K₂ZnSnSe₄ in I-42m
functional: DFT-PBEsol
low-frequency dielectric constant: 10.2

KNaZnCdSbP in P3m1
functional: evGW@r2SCAN
photon energy at which the absorption coefficient reaches 10 μm⁻¹: 2.094 eV
reflectivity at 589 nm: 30.46 %
real refractive index (589 nm): 3.390
optical extinction coefficient at a wavelength of 589 nm: 0.478
real refractive index (193 nm): 1.168
optical extinction coefficient at a wavelength of 193 nm: 1.559

C₄H₄I₂ZnN₂ in C2/c
functional: rVV10
bulk modulus B: 18 GPa

Mg₂CdHgSe₄ in I-42m
functional: PET-OMAD-S (machine-learned potential)
E_f: -0.79 eV/atom

TiZnCd₂ in P4/mmm
functional: DFT-HSE06
theoretical electronic band gap: 0.00 eV

NaLiBa2Nb4O12 in I4/mmm, at 6 GPa
functional: DFT-r2SCAN
volume: 12.5 A^3/atom

HgCoS₂ in R-3m
functional: MACE-MPA-0 (machine-learned potential)
remark: doubtful: it relaxed to a cell whose proportions differ from the given one's by over 8%
bulk modulus B: 37 GPa

HfRhIn₅ in P4/mmm, P = 2 GPa
functional: DFT-r2SCAN
volume: 21.1 A^3/atom

Au4Bi3Sb in I4/mmm
functional: DFT-PBEsol
density of states within about 0.2 eV of the Fermi energy: 0.487 states/eV per atom

Nb₁₀Pb₇ in P-31m
functional: DFT-PBEsol
density of states within about 0.4 eV of the Fermi energy: 0.655 states/eV per atom

Y5Si2O12 in C2/m
functional: DFT-r2SCAN
density of states within about 0.4 eV of the Fermi energy: 0.520 states/eV per atom

VIrGe in P-42m
functional: DFT-PBEsol
bulk modulus B: 195 GPa

TiCoSi in P-62m, -3% biaxial strain parallel to (10-10)
functional: MACE-MPA-0 (machine-learned potential)
volume: 12.6 A^3/atom

BaIrRhO₆ in P312
functional: DFT (LDA)
density of states within about 0.4 eV of the Fermi energy: 0.648 states/eV per atom

Au₃Cu in Pm-3m, -1% biaxial strain parallel to (111)
functional: TM
remark: doubtful
density of states within about 0.2 eV of the Fermi energy: 0.310 states/eV per atom
Fermi velocity averaged over the Fermi surface: 8.733 10⁵ m/s

TaNbN in P4/nmm
functional: DFT-r2SCAN
density of states within about 0.2 eV of the Fermi energy: 0.527 states/eV per atom
G_H: 114.6 GPa
Young's modulus E in the Hill approximation: 301.0 GPa
elastic constant C11: 455.4 GPa
elastic constant C12: 175.4 GPa
elastic constant C13: 189.4 GPa

cubic barium titanate in Pm-3m
functional: DFT-PBEsol
ρ_calc: 6.189 g/cm3
average nearest-neighbor distance: 2.149 angstrom
lattice parameter along the a axis: 3.970 angstrom
Ti-site bond length averaged over the 6 nearest neighbours: 1.985 angstrom
expt.: density = 6.02 g/cm³ (cubic), a = 4 Å (cubic perovskite, high-temperature paraelectric phase)

Co₃Mn₂Ru₂Ni in P-4m2
functional: DFT-PBEsol
density of states within about 0.2 eV of the Fermi energy: 1.201 states/eV per atom
electron spin polarization in an energy window around E_F: 37.02 %
maximum atom-resolved spin moment: 2.100 μB
magnetocrystalline anisotropy per atom (positive favours an easy axis over an easy plane): 0.109 meV/atom
magnetocrystalline anisotropy constant K (K > 0 for an easy axis): 1.564 MJ/m³
orbital moment m_orb of the most strongly magnetic element: 0.025 μB

Al₄B₃Sb₃As₄ in R3m
functional: DFT-PBEsol
volume: 21.1 A^3/atom

KHgN₃O₆ in R3
functional: vdW-DF-cx
bulk modulus B: 31 GPa

cubic Laves phase ScNi₂
functional: MACE-MPA-0 (machine-learned potential)
G_H: 63.68 GPa
Young's modulus E in the Hill approximation: 165.0 GPa
elastic constant C11: 199.8 GPa
elastic constant C12: 101.6 GPa
elastic constant C44: 75.78 GPa
isotropic Poisson ratio (VRH): 0.295

MnOs₆Ga in P-6m2
functional: r2SCAN+rVV10
volume: 13.5 A^3/atom

In₂Al₃As₄Sb in Imm2
functional: WC
theoretical smallest direct gap: 0.498 eV

Co₃Pt₂Cu in C2/m
functional: PBEsol+DMFT
largest long-lived d-shell local moment in the paramagnetic state: 1.357 μB
largest instantaneous d-electron local moment: 1.803 μB
quasiparticle mass renormalisation: 3.151

SnZnSSe in R3m
functional: PET-MAD-S 1.6 (machine-learned potential)
lowest zone-centre optic mode frequency (negative when imaginary): 37.88 cm^-1

SrMgAg2In2 in P-3m1, -0.5% biaxial strain in the (0001) plane
functional: DFT-PBEsol
volume: 23.9 A^3/atom

Zr₅W₂ in R-3m
functional: DFT-PBEsol
remark: doubtful: the cells may differ in a second way, such as a distortion that only some of them made, so their differences needn't come from the stated change
density of states within about 0.2 eV of the Fermi energy: 1.397 states/eV per atom
G_H: 35.81 GPa
Young's modulus E in the Hill approximation: 97.55 GPa
elastic constant C11: 169.9 GPa
elastic constant C12: 93.95 GPa
elastic constant C13: 87.46 GPa

HfSn3Se8 in P-3m1
functional: rev-vdW-DF2
volume: 26.0 A^3/atom

hexagonal lithium antimonide, +1.2% biaxial strain parallel to (0001)
functional: DFT-PBEsol
remark: without LO-TO splitting
highest optical phonon frequency at Γ: 424 cm^-1

magnesium oxide (MgO)
functional: rev-vdW-DF2
volume: 9.4 A^3/atom
expt.: volume = 9.33 Å³/atom (298 K, diffraction)

ordered Cd₀.₅Mg₀.₅Se in Cmc2₁
functional: PET-OMat-S (machine-learned potential)
volume: 26.5 A^3/atom

Sr₂CN₂H₂ in P-3m1
functional: DFT-PBEsol
theoretical smallest direct gap: 3.510 eV